Calculated properties

| formula | symmetry | system | experimental value | functional | remark | result |
|---|---|---|---|---|---|---|
| In2CdGe2 | #141 | - | - | WC | doubtful: it relaxed to a cell whose proportions differ from the given one's by over 8% | cell volume per atom 24.2 Å³ per atom |
| SnHfPb2O6 | #87 | biaxial ε∥ = -1.6%, (100) plane | - | SevenNet-l3i5 (machine-learned potential) | - | strain energy 6.289 meV atom⁻¹; mean in-plane normal stress in the tension-positive convention -4.559 GPa |
| Ga2YN3 | #156 | - | - | r2SCAN meta-GGA | - | formation energy from the elements -0.80 eV/atom |
| NiTa2S5 | #63 | biaxial ε∥ = -0.5%, (010) plane | - | PBE+D3(BJ) | - | strain energy 0.541 meV atom⁻¹; mean in-plane normal stress in the tension-positive convention -0.907 GPa |
| Ni3Pd3FeMn | #99 | - | - | MACE-MPA-0 (machine-learned potential) | - | lowest zone-center optical phonon frequency (negative if imaginary) 107.9 cm-1 |
| WCrP2Cl2 | P-6m2 | - | - | GGA-PBE | - | electronic density of states near the Fermi level (within about 0.2 eV) 0.838 states/eV per atom |
| GeSe | - | nanosheet, +1.6% uniaxial strain along the shortest lattice vector | - | WC | - | electron affinity 3.55 eV |
| η2-AlCu | C2/m | - | density = 5.31 g/cm³ (η) | GGA-PBEsol | - | cell parameter a 11.96 Å; b lattice parameter 4.056 Å; unit-cell parameter c 6.833 Å; theoretical density 5.524 g/cm³; mean NN distance 2.444 Å; interaxial angle β in the conventional cell 124.8 deg |
| SnS | #187 | - | SnS (Pnma): Poisson's ratio = 0.251 (polycrystal, 97% dense, ultrasonic longitudinal and transverse speeds), longitudinal speed of sound = 3715 m/s (ultrasonic pulse echo), transverse speed of sound = 1701 m/s (ultrasonic pulse echo); SnS (orthorhombic, Pnma): Debye temperature = 270 K (80 K) | MACE-MPA-0 (machine-learned potential) | - | C44 18.91 GPa; ν_VRH 0.362; longitudinal sound speed in the polycrystalline material 3.682 km/s; speed of sound (shear waves, polycrystal) 1.712 km/s; Debye temperature from elastic constants 196.1 K |
| YGaAl2N4 | Cm | - | - | GGA-PBEsol | - | theoretical density 4.486 g/cm³; mean NN distance 1.939 Å; cell parameter a 12.03 Å; b lattice parameter 3.285 Å; unit-cell parameter c 5.680 Å; interaxial angle β in the conventional cell 117.6 deg |
| BaTiSi3O9 | P-6c2 | - | - | GGA-PBE | doubtful | effective mass of electrons 3.76 mₑ |
| Nb2SeS | P-6m2 | - | - | GGA-PBEsol | - | formation energy from the elements -0.89 eV/atom |